Computed values

CdFeOTe (space group Cmmm) by DFT-PBEsol → net magnetization 0.0 Bohr magnetons per atom
Pb2P2O7 (space group P21/c), +1.5% biaxial strain in the (001) plane by DFT-PBE (remark: doubtful) → effective mass of electrons 0.79 m0
NbW3CN3 (space group Cm), +3% biaxial strain in the (001) plane by DFT-PBE → lattice parameter a 5.896 angstrom, b 5.997 angstrom, lattice parameter c 5.772 angstrom, crystallographic density Dx 13.22 g/cc, average nearest-neighbor distance 2.214 angstrom, shortest Nb nearest-neighbour distance 2.239 angstrom
AgSbS2 (space group R3m) by PBE0 → computed minimum direct band gap 2.236 eV; vs experiment: AgSbS2 (miargyrite, monoclinic, Cc): band gap 1.72 eV (powder, diffuse reflectance spectroscopy)
Li2AgBi (space group Fm-3m) by PET-OMat-S (machine-learned potential) → volume 19 Å³ per atom; vs experiment: Li2AgBi (F-43m): volume 19.10 Å³/atom (diffraction)
Ag2MnV3O10 (space group Pm) by PBE+U → volume 14 Å³ per atom
Ga3Al2P2As3 (space group Imm2) by DFT-PBE → computed VBM–CBM gap 1.2 eV
YNbCu2Si4 (space group P4mm) by DFT-PBEsol → volume 15 Å³ per atom
CdAlGaS4 (space group I-4), -3% biaxial strain in the (110) plane by rev-vdW-DF2 → directional harmonic mean hole mass ⟨1/mh*⟩⁻¹ 0.470 m0, strain energy Es 10.19 meV atom⁻¹, avg. in-plane stress (+ = tension) -2.521 GPa
Li2AuCl3 (space group P-3m1) by DFT (r2SCAN) → volume 18 Å³ per atom
TiMoN2 (space group P-6m2), -2% biaxial strain in the (10-10) plane by DFT-PBEsol → DOS near EF (about ±0.2 eV) 0.370 states/eV per atom, average Fermi velocity 2.227 10⁵ m/s, strain energy Es 19.43 meV atom⁻¹, avg. in-plane stress (+ = tension) -15.82 GPa
W3MoO12 (space group P4), -2% biaxial strain in the (001) plane by HSE06@PBE → computed VBM–CBM gap 2.6 eV
Cu2As2O7 (space group C2) by SevenNet-l3i5 (machine-learned potential) (remark: not the ground state) → lowest Γ-point phonon frequency excluding acoustic modes (imaginary reported as negative) 56.14 1/cm
KSbSe2 (space group P2/c), -4.5% biaxial strain in the (100) plane, other dimensions held by DFT-PBE → average nearest-neighbor distance 2.747 angstrom, shortest Sb nearest-neighbour distance 2.598 angstrom, longest Sb–neighbour distance in the first coordination sphere 2.890 angstrom
PbRuAs2 (space group R3m), at 4 GPa by DFT (r2SCAN) → DOS near EF (about ±0.2 eV) 0.685 states/eV per atom
SnGeSi4N8 (space group Pm) by DFT-PBEsol → E_f -0.8 eV per atom
In2O3 (space group C2/m) by RPBE+D3 → computed minimum direct band gap 0.753 eV; vs experiment: In2O3 (Ia-3): optical gap 3.7 eV
GeZr4O10 (space group I4/mmm), at 4 GPa by PET-OMAD-S (machine-learned potential) → volume 10 Å³ per atom
Cs2SnI6 (space group Fm-3m), -0.75% biaxial strain in the (001) plane by PET-MAD-S 1.6 (machine-learned potential) → strain energy Es 0.254 meV atom⁻¹, avg. in-plane stress (+ = tension) -0.114 GPa
NbNiSi (space group F-43m), at 3 GPa by PET-OMAD-S (machine-learned potential) (remark: without LO-TO splitting) → highest-frequency Γ mode without LO–TO splitting 310 1/cm
ZrTiO4 (space group I-4m2), +2% biaxial strain in the (001) plane by hybrid DFT (HSE06) → computed VBM–CBM gap 3.4 eV; vs experiment: unstrained ZrTiO4 (alloy, Pbcn): band gap 3.65 eV (diffuse reflectance at room temperature)
Pb2SnGeS6 (space group Amm2) by MACE-MPA-0 (machine-learned potential) (remark: doubtful: it relaxed to a cell whose proportions differ from the given one's by over 8%) → volume 32 Å³ per atom
CsPbSnCl5 (space group Fmmm) by DFT-PBE → volume 33 Å³ per atom
Nb3VO8 (space group Cmmm), -1.2% uniaxial strain along [001] by DFT (r2SCAN) → net magnetization 0.3 Bohr magnetons per atom
BaCaTi2O6 (space group P4/mmm), at 8 GPa by MACE-MPA-0 (machine-learned potential) → volume 12 Å³ per atom
TaWSe4 (space group P-6m2), +2% uniaxial strain along [11-20] by DFT (LDA) → computed VBM–CBM gap 0.0 eV
Co2ZrWO8 (space group Amm2) by DFT-PBE (remark: not the ground state) → E_f -1.7 eV per atom
Nb3Ir (space group Pm-3n), +1.2% biaxial strain in the (001) plane by DFT-PBEsol → strain energy Es 6.721 meV atom⁻¹, avg. in-plane stress (+ = tension) 5.782 GPa
Ga2NSb (space group P3m1) by DFT-PBEsol → DOS near EF (about ±0.4 eV) 0.324 states/eV per atom
Ta3W2Ru5 (space group P2/m) by MACE-MPA-0 (machine-learned potential) → volume 16 Å³ per atom
ZrSn3S8 (space group R-3m) by DFT-PBE → directional harmonic mean hole mass ⟨1/mh*⟩⁻¹ 1.016 m0
RuIr3Ni2Si3 (space group P3m1), -3% uniaxial strain along [0001] by PET-OMAD-S (machine-learned potential) → strain energy Es 5.285 meV atom⁻¹, longitudinal stress in uniaxial tension (+) or compression (−) -3.810 GPa